When KNa2NiF5 (P4/mbm) is calculated with PBE+U, the unit-cell parameter a is 6.633 Å and the length of lattice vector c is 5.903 Å.

When AsGa6P4Sb (Pm) ((001) plane strained biaxially by -3.6%) is calculated with DFT (PBEsol), the unit-cell parameter a is 6.595 Å, the lattice parameter b is 3.806 Å, the length of lattice vector c is 9.837 Å, the mass per unit volume is 4.970 g cm⁻³, the mean nearest-neighbor separation is 2.339 Å and the distance from antimony to the closest atom in its first coordination shell is 2.505 Å.

We ran PBE+D3(BJ) on 1T-titanium diselenide and found that its unit-cell parameter a is 3.481 Å, its length of lattice vector c is 5.857 Å, its mass per unit volume is 5.559 g cm⁻³, its mean nearest-neighbor separation is 2.541 Å, its distance from titanium to the closest atom in its first coordination shell is 2.541 Å and its largest Ti–ligand distance in the first coordination shell is 2.541 Å. Experiment gives it a = 3.54, c = 6.007 Å (hexagonal) and a density of 5.26 g/cm³ (hexagonal).

When Si4TaTi2Zr (Pmm2) (under an applied pressure of 9 GPa) is calculated with DFT (PBEsol), the unit-cell parameter a is 3.583 Å, the lattice parameter b is 7.483 Å, the length of lattice vector c is 4.329 Å, the mass per unit volume is 6.871 g cm⁻³, the mean nearest-neighbor separation is 2.559 Å and the distance from tantalum to the closest atom in its first coordination shell is 2.646 Å.

We ran DFT (PBEsol) on cuprite (copper(I) oxide) (ε_[111] = -3%, uniaxial) and found that its unit-cell parameter a is 4.230 Å, its mass per unit volume is 6.285 g cm⁻³, its mean nearest-neighbor separation is 1.831 Å, its distance from oxygen to the closest atom in its first coordination shell is 1.829 Å, its largest O–ligand distance in the first coordination shell is 1.834 Å and its mean lateral strain ε_lat is 1.405 %. In experiments on unstrained Cu2O (cubic, Pn-3m), the density is 6 g/cm³ (298 K). In experiments on unstrained Cu2O (cuprite, Pn-3m), a = 4.27 Å.

When MoSe8TiW2 (Pmm2) ((010) plane strained biaxially by +1%) is calculated with r2SCAN+D3(BJ), the unit-cell parameter a is 3.362 Å, the lattice parameter b is 12.84 Å, the length of lattice vector c is 5.871 Å, the mass per unit volume is 7.491 g cm⁻³, the mean nearest-neighbor separation is 2.536 Å and the distance from tungsten to the closest atom in its first coordination shell is 2.528 Å.

We ran DFT (PBEsol) on magnesium metagermanate (MgGeO3) (C2/m) ((001) plane strained biaxially by -1%) and found that its unit-cell parameter a is 12.50 Å, its lattice parameter b is 3.007 Å, its length of lattice vector c is 5.822 Å, its mass per unit volume is 4.495 g cm⁻³, its mean nearest-neighbor separation is 1.802 Å and its distance from magnesium to the closest atom in its first coordination shell is 2.009 Å. Experiment gives unstrained MgGeO3 (ilmenite, R-3) a density of 4.97 g/cm³.

When FeMn3Ni12 (P4/mmm) is calculated with DFT-LDA, the unit-cell parameter a is 3.454 Å, the length of lattice vector c is 13.84 Å, the mass per unit volume is 9.301 g cm⁻³, the mean nearest-neighbor separation is 2.438 Å, the distance from manganese to the closest atom in its first coordination shell is 2.442 Å and the largest Mn–ligand distance in the first coordination shell is 2.463 Å.

When Nb8MnOs6 (Cmm2) is calculated with DFT (PBE), the unit-cell parameter a is 13.94 Å, the lattice parameter b is 13.98 Å and the length of lattice vector c is 5.044 Å.

We ran DFT (PBEsol) on Au3Cd2 (C2/m) (-1% uniaxial strain along [010]) and found that its unit-cell parameter a is 9.214 Å, its lattice parameter b is 4.106 Å, its length of lattice vector c is 6.543 Å, its mass per unit volume is 15.11 g cm⁻³, its mean nearest-neighbor separation is 2.884 Å and its distance from cadmium to the closest atom in its first coordination shell is 2.882 Å.

When Br3K2 (R-3c) is calculated with DFT (PBEsol), the unit-cell parameter a is 8.716 Å, the length of lattice vector c is 16.00 Å, the mass per unit volume is 3.009 g cm⁻³, the mean nearest-neighbor separation is 3.200 Å, the distance from bromine to the closest atom in its first coordination shell is 3.200 Å and the largest Br–ligand distance in the first coordination shell is 3.223 Å.

When WMoO6 (Pm) (-1.2% uniaxial strain along [010]) is calculated with rVV10, the unit-cell parameter a is 3.889 Å, the lattice parameter b is 3.701 Å, the length of lattice vector c is 7.350 Å, the mass per unit volume is 6.061 g cm⁻³, the mean nearest-neighbor separation is 1.787 Å and the distance from molybdenum to the closest atom in its first coordination shell is 1.686 Å.

When Ge2Si3 (C2/m) ((001) plane strained biaxially by +2.4%) is calculated with DFT (PBEsol), the unit-cell parameter a is 20.82 Å, the lattice parameter b is 4.008 Å, the length of lattice vector c is 5.437 Å, the mass per unit volume is 3.495 g cm⁻³, the mean nearest-neighbor separation is 2.399 Å and the distance from silicon to the closest atom in its first coordination shell is 2.369 Å.

We ran DFT (PBEsol) on Mg4SeTe3 (P-4m2) and found that its unit-cell parameter a is 4.478 Å, its length of lattice vector c is 12.54 Å, its mass per unit volume is 3.692 g cm⁻³ and its mean nearest-neighbor separation is 2.714 Å.

When AuTe2I (Pmma) (+1.2% biaxial strain in the (001) plane) is calculated with r2SCAN meta-GGA, the unit-cell parameter a is 13.14 Å, the lattice parameter b is 4.143 Å, the length of lattice vector c is 4.755 Å, the mass per unit volume is 7.427 g cm⁻³, the mean nearest-neighbor separation is 2.908 Å and the distance from iodine to the closest atom in its first coordination shell is 3.463 Å. Measurements on AuTe2I (Pmma) find a = 12.579, b = 4.056, c = 4.741 Å (diffraction, on the paper's own axes).

When mercury(I) sulfate (Hg2SO4) (P2/c) ((001) plane strained biaxially by -2%) is calculated with r2SCAN+D3(BJ), the unit-cell parameter a is 6.210 Å, the lattice parameter b is 4.306 Å, the length of lattice vector c is 8.596 Å, the mass per unit volume is 7.199 g cm⁻³, the mean nearest-neighbor separation is 1.681 Å and the distance from oxygen to the closest atom in its first coordination shell is 1.455 Å. In experiments on Hg2SO4 (P2/c), a = 6.28, b = 4.427, c = 8.367 Å (X-ray diffraction, on the paper's own axes).

When BaH2 (P63/mmc) is calculated with r2SCAN meta-GGA, the unit-cell parameter a is 4.435 Å, the length of lattice vector c is 5.984 Å, the mass per unit volume is 4.539 g cm⁻³, the mean nearest-neighbor separation is 2.696 Å and the closest interatomic contact involving barium is 2.561 Å. When BaH2 (C29, Pnma) is measured, the density is 4.21 g/cm³.

When BaCoF7In (C2/c) is calculated with PBE+U, the unit-cell parameter a is 9.777 Å, the lattice parameter b is 9.756 Å, the length of lattice vector c is 7.869 Å and the angle β between the conventional lattice vectors a and c is 127.8 deg.

When GaS3Sb (R3c) (under an applied pressure of 0.5 GPa) is calculated with DFT (PBEsol), the unit-cell parameter a is 6.627 Å, the length of lattice vector c is 16.86 Å, the mass per unit volume is 4.471 g cm⁻³ and the avg. NN distance at the Sb site (6 neighbors) is 2.736 Å.

We ran DFT (PBE) on AsLaTe3 (P21/m) (ε_[100] = +1.5%, uniaxial) and found that its unit-cell parameter a is 6.126 Å, its lattice parameter b is 7.287 Å, its length of lattice vector c is 7.258 Å, its mass per unit volume is 6.290 g cm⁻³, its mean nearest-neighbor separation is 2.773 Å and its distance from arsenic to the closest atom in its first coordination shell is 2.645 Å.

We ran DFT (PBE) on Ge5SnN8 (Pm) (+1% biaxial strain in the (100) plane) and found that its unit-cell parameter a is 8.174 Å, its lattice parameter b is 3.202 Å, its length of lattice vector c is 8.367 Å, its mass per unit volume is 5.191 g cm⁻³, its mean nearest-neighbor separation is 1.873 Å and its distance from tin to the closest atom in its first coordination shell is 1.987 Å.

When Zn2SeTe (P3m1) (at 6 GPa) is calculated with DFT (PBEsol), the unit-cell parameter a is 4.010 Å, the length of lattice vector c is 6.620 Å, the mass per unit volume is 6.077 g cm⁻³, the mean nearest-neighbor separation is 2.421 Å, the distance from zinc to the closest atom in its first coordination shell is 2.374 Å and the largest Zn–ligand distance in the first coordination shell is 2.554 Å.

When La3Ni4Si4 (Immm) ((001) plane strained biaxially by -1%) is calculated with DFT (PBEsol), the unit-cell parameter a is 4.031 Å, the lattice parameter b is 4.103 Å, the length of lattice vector c is 23.62 Å, the mass per unit volume is 6.493 g cm⁻³, the mean nearest-neighbor separation is 2.539 Å and the distance from nickel to the closest atom in its first coordination shell is 2.324 Å. In experiments on La3Ni4Si4 (Immm), a = 4.13, b = 4.176, c = 23.578 Å (X-ray diffraction, on the paper's own axes).

We ran DFT (PBEsol) on CCoTS (Cu2CoSnS4) (Fmm2) (ε_[010] = +3%, uniaxial) and found that its unit-cell parameter a is 7.537 Å, its lattice parameter b is 7.796 Å, its length of lattice vector c is 10.27 Å, its mass per unit volume is 4.766 g cm⁻³, its mean nearest-neighbor separation is 2.260 Å and its distance from cobalt to the closest atom in its first coordination shell is 2.213 Å. In the lab, unstrained Cu2CoSnS4 (tetragonal, I-42m) shows a density of 4.56 g/cm³ (calculated from lattice parameters, X-ray).